Computed values

According to r2SCAN, ScZr5Ni3 intermetallic (#69) has a root-mean-square Fermi speed ⟨v_F²⟩^(1/2) of 1.91 10⁵ m/s, an unscreened plasma frequency along a of 2.14 eV, a plasma frequency for light polarized along b of 2.46 eV and a plasma energy along the c direction of 2.18 eV.

At the r²SCAN+U level, YTiO3 (P-1) shows a site magnetic moment (max.) of 0.46 μ_B and a magnetisation μ_0M of 0.00 T. In the lab, YTiO3 (Pnma) shows an ordered moment of 0.77 μB (powder, for Ti, low temperature, neutron diffraction). In the lab, YTiO3 (orthorhombic GdFeO3-type perovskite, Pnma) shows a saturation moment per atom of 0.16 μB (single crystal, magnetometry).

At the HSE06 level, PbSnGeSe3 (P3m1) shows a computed minimum direct band gap of 0.38 eV.

At the phonons alone in r²SCAN, at 300 K level, the magnesium rhodium boride MgRhB (#62) shows a r2SCAN electron mean free path at room temperature of 6.4 nm.

According to r2SCAN, In2Sn intermetallic (#164) has a net magnetization of 0.0 μB per atom.

At the r²SCAN, from the Fermi surface level, the bismuth sulfide Bi3S4 (#166) shows an average plasma frequency of 2.87 eV.

According to r²SCAN with independent particles and HSE06's gap, at 589 nm, NaCl-type thallium(I) bromide has a Δn at 589 nm (for hν < direct E_g) of 0.000 and a real part of the refractive index at 589 nm (provided the direct gap exceeds the photon energy) of 2.28.

At the Boltzmann equation in r²SCAN, with Pd's mass set to 58.7 level, palladium(II) fluoride (#205) (temperature: 300, mass of: Pd, mass: 58.7) (remark: without scattering by spins) shows a κ_l,b (300 K, BTE, r2SCAN, mass substitution on one element) of 10.52 W/(m·K) and a r²SCAN Boltzmann transport lattice thermal conductivity κ_lat along c at room temperature with an artificial mass for one element of 10.52 W/(m·K).